DFT results

DFT-HSE06 gives cubic gallium mononitride (at a pressure of 12 GPa) a V/N of 10.8 Å3/atom. In the lab, GaN (P63mc) at ambient pressure shows a volume of 11.52 Å³/atom (diffraction).